{"formula": "TiNb2CN2", "sg": "P3m1", "xc": "DFT-r2SCAN", "calculated bandgap [eV]": 0.00}
{"formula": "TaW3", "sg": "Ama2", "xc": "DFT-PBEsol", "calculated bandgap [eV]": 0.00}
{"formula": "tetragonal PbO", "measured": "band gap = 1.9 eV (tetragonal alpha-PbO, optical measurement)", "xc": "DFT (LDA)", "calculated bandgap [eV]": 1.49}
{"formula": "Hf4Ni7Ge6", "sg": "Im-3m", "case": "+0.8% [001] uniaxial strain", "xc": "DFT-r2SCAN", "calculated bandgap [eV]": 0.00}
{"formula": "HfNiSi2", "sg": "Pmma", "case": "at 6 GPa", "xc": "optB88-vdW", "calculated bandgap [eV]": 0.00}
{"formula": "SrSnNb2O6", "sg": "P4/mmm", "xc": "PW91", "calculated bandgap [eV]": 0.00}
{"formula": "Ga2Al2SbAs3", "sg": "R3m", "xc": "HSE06@PBE", "calculated bandgap [eV]": 1.02}
{"formula": "Ti3CrN4", "sg": "Pm-3m", "xc": "DFT-HSE06", "calculated bandgap [eV]": 0.00}
{"formula": "SrCaNi5Zn5", "sg": "Cmm2", "case": "-1.5% [100] uniaxial strain", "xc": "DFT-PBE", "calculated bandgap [eV]": 0.00}
{"formula": "Ba3ReH7", "sg": "P63/mmc", "case": "on the lattice of Sr3ReH7", "xc": "PBE0@PBE", "calculated bandgap [eV]": 1.93}
{"formula": "Cu6MnO8", "sg": "R-3m", "xc": "PW91", "calculated bandgap [eV]": 0.00}
{"formula": "cubic perovskite AgNbO3", "case": "fixed NaNbO3 cell", "measured": "unstrained AgNbO3 (Pbcm): band gap = 2.8 eV (polycrystal, UV-vis absorption)", "xc": "DFT-PBE", "calculated bandgap [eV]": 1.42}
{"formula": "SnPb2S3", "sg": "Immm", "case": "+3% biaxial strain in the (001) plane", "xc": "revPBE", "calculated bandgap [eV]": 0.00}
{"formula": "PbSrPt2O6", "sg": "P-6m2", "xc": "DFT-PBEsol", "calculated bandgap [eV]": 0.93}
{"formula": "Cd2ZnS3", "sg": "Imm2", "xc": "HSE06@PBE", "calculated bandgap [eV]": 2.16}
{"formula": "LaYCuS4", "sg": "I4mm", "case": "at a pressure of 20 GPa", "xc": "DFT-PBEsol", "calculated bandgap [eV]": 0.00}
{"formula": "SnMgO2", "sg": "P4mm", "case": "at a pressure of 8 GPa", "xc": "DFT (LDA)", "calculated bandgap [eV]": 0.45}
{"formula": "Sr2HfZrO6", "sg": "P4/mbm", "xc": "PBE0", "calculated bandgap [eV]": 6.20}
{"formula": "CdZnO2", "sg": "P-4m2", "case": "-1.2% isotropic strain within the (001) plane", "xc": "DFT-PBEsol", "calculated bandgap [eV]": 0.00}
{"formula": "InAlN2", "sg": "P3m1", "measured": "Al0.5In0.5N (alloy, wurtzite, P63mc): optical gap = 2.56 eV (film, sputtered on sapphire, degenerate n-type 10^20-10^21 cm-3, Burstein-Moss shifted)", "xc": "LAK", "calculated bandgap [eV]": 1.63}
{"formula": "In4Ga2P3As3", "sg": "Cm", "xc": "HSE06@PBE", "calculated bandgap [eV]": 0.92}
{"formula": "GeSc2S2Te2", "sg": "Imm2", "xc": "DFT-PBE", "calculated bandgap [eV]": 0.29}
{"formula": "HfZrCN", "sg": "R3m", "case": "fixed HfTaCN cell", "xc": "DFT (LDA)", "calculated bandgap [eV]": 0.00}
{"formula": "GaB3P4", "sg": "Cm", "xc": "DFT-r2SCAN", "calculated bandgap [eV]": 0.64}
{"formula": "CsPbF3", "sg": "Amm2", "xc": "HSE06@PBE", "calculated bandgap [eV]": 4.19}
{"formula": "LaScSi2O7", "sg": "C2", "xc": "revPBE", "calculated bandgap [eV]": 4.84}
{"formula": "BaAl2HfO6", "sg": "R32", "xc": "DFT-PBEsol", "calculated bandgap [eV]": 3.16}
{"formula": "Ag2TaNbO6", "sg": "R3", "case": "-1% isotropic strain within the (0001) plane", "xc": "DFT-PBE", "calculated bandgap [eV]": 1.54}
{"formula": "Cu2GaAlO4", "sg": "P-3m1", "measured": "CuAl0.5Ga0.5O2 (alloy, R-3m): band gap = 2.84 eV (optical absorption)", "xc": "SCAN", "calculated bandgap [eV]": 1.66}
{"formula": "AgC12", "sg": "P6/mmm", "xc": "DFT-r2SCAN", "calculated bandgap [eV]": 0.00}
{"formula": "ZnSiO3", "sg": "Cm", "xc": "HSE03", "calculated bandgap [eV]": 2.46}
{"formula": "CdBi2Te4", "case": "two-dimensional structure", "xc": "DFT-HSE06", "calculated bandgap [eV]": 1.25}